We ran r²SCAN+rVV10 on LuFeSi (space group No. 129) and found that its formation enthalpy is -0.53 eV per atom.
When Ag2CdPbO4 (space group P2/m) is calculated with BEEF-vdW, the formation enthalpy is -0.64 eV per atom.
We ran PET-OMAD-S (machine-learned potential) on BiTe (space group P63/mmc) and found that its formation enthalpy is -0.05 eV per atom. Measurements on BiTe (P-3m1) find a formation enthalpy of -34 kJ/mol, or -0.1762 eV/atom (298 K, EMF of concentration cells).
When Ba2MgB2O6 (space group No. 166) is calculated with DFT (r2SCAN), the formation enthalpy is -2.99 eV per atom.
We ran rMS-RPBEl on V2Nb3MoC4 (space group P3m1) and found that its formation enthalpy is -0.21 eV per atom.
We ran PET-MAD-S 1.6+D3(BJ) (machine-learned potential) on WSSe (space group No. 156) (P3m1-type order, 13% pairs of dissimilar atoms) and found that its formation enthalpy is -0.81 eV per atom.
We ran PET-MAD-S 1.6 (machine-learned potential) on BSiSbN4 (space group No. 146) and found that its formation enthalpy is -0.42 eV per atom.
When InCu5Sn2 (space group Pmm2) is calculated with hybrid DFT (HSE06) (remark: doubtful: it includes the strain energy of another functional's geometry), the formation enthalpy is 0.03 eV per atom.